Calculations on a Cl-on-O substitution (Cl<sub>O</sub>) (6-fold site) in tetragonal TiZrSr<sub>2</sub>O<sub>6</sub> [I4/m, tetragonal] (on 1 of 24 sublattice sites) with DFT (PBEsol) yield a substitution energy of 3.81 eV.
With DFT (PBEsol), we obtain for the (11-20) surface of Zn3S2Se [P3m1] (3.9 Å film) a theoretical smallest direct gap of 2.699 eV.
With DFT (PBEsol), we obtain for monoclinic Ni<sub>3</sub>Co<sub>2</sub>Fe [C2/m, monoclinic] a magnetic moment of 1.28 μB/atom.
With DFT (PBE), we obtain for trigonal TiHf<sub>5</sub>N<sub>6</sub> [P-3m1, trigonal] an elastic constant C33 of 424.5 GPa, an elastic constant C44 of 193.7 GPa and a Poisson's ratio (Hill average) of 0.246.
With r2SCAN meta-GGA, we obtain for tetragonal KCs<sub>3</sub>Cl<sub>2</sub>I<sub>2</sub> [I4/mmm, tetragonal] (remark: doubtful) a hole mass (harmonic mean over directions) of 1.218 m_e.
Calculations on HgTe [F-43m] with revTPSS yield a volume of 35.6 Å³/atom. Experimentally, it has a volume of 34.01 Å³/atom (diffraction).
With r2SCAN meta-GGA, we obtain for a (110)-oriented surface of orthorhombic TiHfGe<sub>2</sub>Si<sub>2</sub> [F222, orthorhombic] (thickness t = 10.9 Å) a work function of 3.99 eV.
With r2SCAN+SOC, we obtain for a Cl-on-Te substitution (Cl<sub>Te</sub>) in tetragonal ThGeTe [I4/mmm, tetragonal] (on 1 of 10 sublattice sites) (remark: doubtful) a density of states within about 0.4 eV of the Fermi level of 0.234 states/eV per atom.
Calculations on a (100)-oriented surface of orthorhombic NiPdB [Pmn2<sub>1</sub>, orthorhombic] (thickness t = 6.1 Å) with DFT-LDA yield a density of states within about 0.2 eV of the Fermi level of 0.570 states/eV per atom.
With r2SCAN meta-GGA, we obtain for a (100)-oriented surface of tetragonal SiGeC<sub>2</sub> [P-4m2, tetragonal] (slab thickness 7.9 Å, H-passivated) a distance between the film's outermost nuclei other than H of 6.391 Å and a shortest distance between two atoms other than H of 1.871 Å.
Calculations on chalcopyrite InCuS<sub>2</sub> [I-42d, tetragonal] with PET-MAD-S 1.6+D3(BJ) (machine-learned potential) yield a formation energy of -0.69 eV/atom. In the lab, it shows a formation enthalpy of -221.7 kJ/mol.
With MACE-MPA-0 (machine-learned potential), we obtain for a (110)-oriented surface of orthorhombic CoFeB [Fmmm, orthorhombic] (thickness t = 5.3 Å) a surface energy of 2.73 J/m2.
With r2SCAN meta-GGA, we obtain for a (100)-oriented surface of orthorhombic Ag<sub>2</sub>GeS<sub>3</sub> [Cmc2<sub>1</sub>, orthorhombic] (thickness t = 17.5 Å) an ionization potential of 5.76 eV.
With DFT (PBE), we obtain for a (001)-oriented surface of rock-salt HfN (thickness t = 4.5 Å) a mean distance to the nearest neighbour of 2.236 Å, a distance between the film's outermost nuclei of 2.357 Å and a shortest distance between two atoms of 2.236 Å.
With DFT (PBEsol), we obtain for triclinic Nb<sub>3</sub>Ta<sub>3</sub>P<sub>4</sub>N<sub>2</sub> [P1, triclinic] a volume of 14.0 Å³/atom.
With DFT-LDA, we obtain for a (100)-oriented surface of tetragonal ZnBeCaGe<sub>2</sub> [P4/nmm, tetragonal] (thickness t = 8.1 Å) a theoretical band gap of 0.00 eV.
Calculations on cubic CdTe [F-43m, cubic] with DFT (PBEsol) yield a volume of 33.8 Å³/atom. In experiments on it, the volume is 34.01 Å³/atom (diffraction).
Calculations on the (010) surface of Ti2CN [Pmmn] (6.4 Å film) with DFT (PBE) yield a work function of 3.41 eV.
Calculations on monoclinic AlGa<sub>2</sub>InP<sub>4</sub> [Pm, monoclinic] with DFT (PBE) yield a highest zone-centre vibration of the computed cell of 415.4 cm⁻¹ and an energy of mixing from Ga3AlP4 and In3AlP4 in the Amm2 structure of 16.97 meV/atom.
With r2SCAN meta-GGA, we obtain for orthorhombic MoTaN<sub>2</sub> [Pmm2, orthorhombic] a density of states within about 0.4 eV of the Fermi level of 0.379 states/eV per atom.
Calculations on rhombohedral HfSiC<sub>2</sub> [R3m, rhombohedral] with DFT (PBEsol) yield a lattice constant a of 3.281 Å, a lattice constant c of 16.68 Å, a density of 7.384 g/cm³, a mean distance to the nearest neighbour of 1.964 Å and a shortest distance between two atoms of 1.891 Å.
With revPBE+D3(BJ), we obtain for a (100)-oriented surface of tetragonal Si<sub>3</sub>C<sub>2</sub>Ge [I-4m2, tetragonal] (thickness t = 6.5 Å) a density of states within about 0.2 eV of the Fermi level of 0.195 states/eV per atom.
With DFT (PBE), we obtain for a (11-20)-oriented surface of trigonal Ni<sub>2</sub>Pd [P-3m1, trigonal] (thickness t = 6.6 Å) a work function of 4.58 eV.
With DFT (PBEsol), we obtain for orthorhombic Cd<sub>3</sub>F<sub>2</sub>Br<sub>2</sub>Cl<sub>2</sub> [Fmmm, orthorhombic] an electron effective mass of 0.30 m_e.
With SevenNet-l3i5 (machine-learned potential), we obtain for trigonal GaIn<sub>2</sub>As<sub>3</sub> [P3m1, trigonal] a volume of 27.7 Å³/atom.
With DFT (PBE), we obtain for the (100) surface of GaAl4As5 [Imm2] (8.0 Å film) an electron affinity of 4.14 eV.
With DFT (PBE), we obtain for Pt6InSb [P4/mmm] a density of states within about 0.4 eV of the Fermi level of 0.436 states/eV per atom.
Calculations on a neutral vacancy on the Na sublattice (V<sub>Na</sub>) (site 1 of 3) in trigonal Mn<sub>2</sub>Na<sub>14</sub>O<sub>9</sub> [P-3, trigonal] (25-atom supercell) with HSE06 hybrid DFT (remark: doubtful) yield a theoretical widest gap near the Fermi level of 1.872 eV.
With DFT (PBE), we obtain for a (11-20)-oriented surface of rhombohedral InCdScO<sub>4</sub> [R3m, rhombohedral] (thickness t = 6.8 Å) an electron affinity of 3.61 eV.
With DFT (PBE), we obtain for a neutral Cs self-interstitial (Cs<sub>i</sub>) in cubic Rb<sub>3</sub>CsH<sub>4</sub> [Pm-3m, cubic] (32-atom cell, chemical potentials of the pure elements) (remark: doubtful: it includes the strain energy of another functional's geometry) a formation energy of 2.40 eV.
With DFT (PBEsol), we obtain for a neutral vacancy on the Ge sublattice (V<sub>Ge</sub>) in argutite (GeO<sub>2</sub>) (48-atom supercell, O-rich conditions) a formation energy of 6.67 eV.
Calculations on a sheet of α-GeSe [Pnma, orthorhombic] (thickness of 2 layers) with DFT-LDA yield a cleavage energy of 0.47 J/m2.